CaBe2As2 (P-3m1): theory against experiment

Lattice constant a: expt.: 3.876 Å (Guinier powder X-ray diffraction) | calculated: PBEsol 3.851 Å; LDA 3.815 Å; r²SCAN 3.879 Å
Lattice constant c: expt.: 6.814 Å (Guinier X-ray powder diffraction) | calculated: LDA 6.659 Å; r²SCAN 6.799 Å; PBEsol 6.735 Å